{"compound": "BPS4", "space_group": "I222", "system": "+3.6% biaxial strain in the (001) plane", "method": "rev-vdW-DF2", "calculated bandgap energy [eV]": 1.8, "observed": "unstrained BPS4 (alloy, Ibam): band gap = 3.3 eV (UV-vis-NIR spectroscopy)"}